First-principles data

DFT (PBEsol) run on Ga₆NSb₅ (space group #157) finished: volume = 24.7 Å³/atom
PET-OMat-S (machine-learned potential) run on AgBCo (space group #129) finished: shear modulus (Hill average) = 62.20 GPa, Young's modulus (Hill average) = 162.9 GPa, elastic constant C11 = 248.5 GPa, elastic constant C12 = 74.49 GPa, elastic constant C13 = 111.3 GPa, elastic constant C33 = 191.9 GPa
HSE06 hybrid DFT run on L12 CdPt₃, in the Pt₃In lattice (remark: without LO-TO splitting) finished: highest zone-center phonon frequency = 188 cm-1
MGGAC run on VC (space group Cmcm) finished: density of states within about 0.2 eV of the Fermi level = 0.447 states/eV per atom, mean Fermi velocity = 5.015 10⁵ m/s
HSE06+D3 run on GeF4 (space group I-43m) finished: computed smallest direct gap = 8.460 eV
HSE06 hybrid DFT run on Au₂In₃Sn (space group #115) finished: density of states within about 0.2 eV of the Fermi level = 0.327 states/eV per atom
r2SCAN meta-GGA run on VAu (space group P4/nmm), at 4 GPa finished: volume = 15.2 Å³/atom
r2SCAN meta-GGA run on LaS₂Y (space group #160) finished: phonon-limited resistivity at 300 K = 33.8 μΩ cm
DFT (PBEsol) run on delafossite CuInO₂ finished: volume = 13.5 Å³/atom; vs lab value: volume 13.60 Å³/atom (diffraction)
HISS run on scheelite-type HfO₄Si finished: computed smallest direct gap = 7.868 eV
r2SCAN meta-GGA run on K2CdSnS4 (space group I-42m), +0.5% biaxial strain in the (110) plane finished: strain normal to the (110) plane = -0.340 %
DFT (PBEsol) run on BaCa₂SrTe₆Zn₂ (space group #38) finished: volume = 31.1 Å³/atom
r2SCAN meta-GGA run on CoPtSi (space group #216), in the IrPtSi lattice finished: lowest optical phonon at the zone centre (negative if imaginary) = 188.3 cm⁻¹
r2SCAN-L run on Mo₅NbRh₂ (space group #115), in the Ta₅NbRh₂ lattice finished: density of states within about 0.2 eV of the Fermi level = 1.390 states/eV per atom
MACE-MPA-0 (machine-learned potential) run on C₂Mo₃N₂Ti (space group #164) (remark: without LO-TO splitting) finished: highest zone-center phonon frequency = 551 cm-1
HSE06 hybrid DFT run on CaCd₂Pt₄Y₃ (space group #5) finished: density of states within about 0.2 eV of the Fermi level = 0.436 states/eV per atom
rev-vdW-DF2 run on As₄CdWZn₂ (space group #121), in the MgZn₂WAs₄ lattice finished: computed band gap = 0.00 eV
HSE06 hybrid DFT run on Pb₃Se₃TeZn (space group #160) (remark: without LO-TO splitting) finished: highest zone-center phonon frequency = 159 cm-1
PET-OMat-S (machine-learned potential) run on AuBrI₅Na₂Y (space group #1) finished: shear modulus (Hill average) = 3.51 GPa, Young's modulus (Hill average) = 9.47 GPa, Poisson's ratio (Hill average) = 0.350, longitudinal speed of sound in a polycrystal = 1.858 km/s, transverse speed of sound in a polycrystal = 0.892 km/s, elastic Debye temperature = 87.73 K
optPBE-vdW run on CTe₂ (space group #167) (remark: without LO-TO splitting) finished: highest zone-center phonon frequency = 1087 cm-1
DFT-LDA run on Li₂Pb₂Se₃ (space group #12) finished: formation energy = -0.80 eV/atom
DFT (PBEsol) run on CdS₂TeZn₂ (space group #44) (remark: without LO-TO splitting) finished: highest zone-center phonon frequency = 291 cm-1
r2SCAN meta-GGA run on Cu₃V (space group #221), in the VIr₃ lattice (remark: doubtful; without LO-TO splitting) finished: highest zone-center phonon frequency = 217 cm-1
DFT (PBEsol) run on Ba2CuZnGa2 (space group P-6m2) finished: phonon-limited resistivity at 300 K = 82.7 μΩ cm
HSE06 hybrid DFT run on C₂GaSbSc₄ (space group #187) finished: computed band gap = 0.00 eV
PET-OMAD-S (machine-learned potential) run on BaCaGaPd (space group #160) finished: formation energy = -0.52 eV/atom
PET-MAD-S 1.6 (machine-learned potential) run on Al₃As₅In₂ (space group #119), under 3 GPa pressure (remark: without LO-TO splitting) finished: highest zone-center phonon frequency = 394 cm-1
HSEsol run on AlPt₂Ti₃ (space group #123) finished: computed band gap = 0.00 eV
DFT (PBEsol) run on PbS (space group P21/m), at 1.5 GPa finished: computed band gap = 0.32 eV; vs lab value: PbS (cubic, Fm-3m) at ambient pressure: band gap 0.41 eV (298 K)
WC run on LiVTe2 (space group P63/mmc), +2% biaxial strain in the (0001) plane, other dimensions held finished: computed band gap = 0.20 eV
DFT (PBEsol) run on Y4ZrTiZn6 (space group C2/m) finished: spin polarisation near the Fermi level = 1.69 %
evGW@r2SCAN run on AuScTe₂ (space group #166) finished: computed smallest direct gap = 2.325 eV